Simulation summary

SevenNet-0 (machine-learned potential) gives Sr2Fe2O5 [Pbcm] (+0.8% uniaxial strain along [010]) a volume of 14 Å³ per atom. Experimentally, unstrained Sr2Fe2O5 (Ima2) has a volume of 13.57 Å³/atom (diffraction).
PET-OMat-S (machine-learned potential) predicts that CoPt4Fe3 [I4/mmm] (remark: not the ground state) has a volume of 14 Å³ per atom.
MACE-MPA-0 (machine-learned potential) gives In3Ga2P2As3 [Cm] a volume of 26 Å³ per atom.
r²SCAN predicts that TaRuCo2 [I4/mmm, no. 139] (under biaxial strain of +1.6% in the (001) plane) has a volume of 13 Å³ per atom.
PET-OMat-S (machine-learned potential) predicts that LaC2 [C2/m] has a volume of 16 Å³ per atom. As measured, LaC2 (I4/mmm) has a volume of 16.95 Å³/atom (diffraction).
PBEsol gives Sc2SnS4 [Cmcm, no. 63] a volume of 21 Å³ per atom.
PET-OMAD-S (machine-learned potential) predicts that GaAl3PAs3 [P3m1, no. 156] has a volume of 22 Å³ per atom.
rev-vdW-DF2 predicts that TaReTe4 [Pmmn, no. 59] has a volume of 26 Å³ per atom.
r²SCAN gives Li2SiWO6 [R-3, no. 148] (R-3 site ordering, fraction of unlike pairs = 0%) a volume of 10 Å³ per atom.
Stillinger-Weber (force field) predicts that CdZn4Se4Te [R3m, no. 160] (under biaxial strain of +2% in the (0001) plane) has a volume of 25 Å³ per atom.
r²SCAN predicts that Co5Cu4 [I4/mmm, no. 139] has a volume of 11 Å³ per atom.
PBEsol gives BiSbTe3 [Cc, no. 9] a volume of 32 Å³ per atom.
PET-OMat-S (machine-learned potential) gives Zr2NiGa3 [R-3m, no. 166] a volume of 16 Å³ per atom.
PET-OMat-S (machine-learned potential) gives Ru3CoPt2Ni2 [Pmmm] a volume of 13 Å³ per atom.
PET-OMat-S (machine-learned potential) gives Fe3Pd3Mn2 [Pmmm, no. 47] (under biaxial strain of -0.8% in the (001) plane) (remark: not the ground state) a volume of 14 Å³ per atom.
SevenNet-0 (machine-learned potential) gives Nb2Co3Cu [R-3m, no. 166] (under biaxial strain of -2% in the (10-10) plane) a volume of 13 Å³ per atom.
HSE06 predicts that Sc5Ir6Al [Immm] has a volume of 16 Å³ per atom.
PET-OMat-S (machine-learned potential) predicts that Ga2SSe2 [Cc, no. 9] has a volume of 25 Å³ per atom.
r2SCAN+D3(BJ) gives WNb2S6 [P-6m2, no. 187] (at 0.5 GPa) a volume of 19 Å³ per atom.
MACE-MPA-0 (machine-learned potential) gives CrO [P42/mmc, no. 131] (under biaxial strain of -2.4% in the (001) plane) (remark: doubtful: it relaxed to a cell whose proportions differ from the given one's by over 8%) a volume of 13 Å³ per atom.
PBEsol gives Y2C3 [I-43d, no. 220] (at 16 GPa) a volume of 12 Å³ per atom.
AM05 gives ScBi2Sb [Cmc21, no. 36] a volume of 27 Å³ per atom.
PBEsol gives YAuGa [C2/m] a volume of 20 Å³ per atom.
PBEsol gives Sc2InSe [R-3m] (-3% uniaxial strain along [11-20]) a volume of 21 Å³ per atom.
LDA predicts that Zr6CSb [R-3, no. 148] has a volume of 20 Å³ per atom.
SevenNet-0 (machine-learned potential) predicts that AlAgF6 [R-3, no. 148] has a volume of 13 Å³ per atom.
HSE06 gives UV2 [Fd-3m, no. 227] a volume of 16 Å³ per atom.
PET-OMat-S (machine-learned potential) predicts that CuHg2GaSe4 [C2] has a volume of 26 Å³ per atom.
SOGGA11 predicts that TaWCSi [R3m, no. 160] has a volume of 14 Å³ per atom.
PBEsol gives murchisite (Cr5S6) [P-31c, no. 163] (remark: not the ground state) a volume of 15 Å³ per atom. Experiment gives it a volume of 16.21 Å³/atom (diffraction).
HSE12s gives Ba2Pt2Pd2P3 [I-4m2, no. 119] a volume of 20 Å³ per atom.
HSE06 gives Nb7Mo [P4/mmm] a volume of 17 Å³ per atom.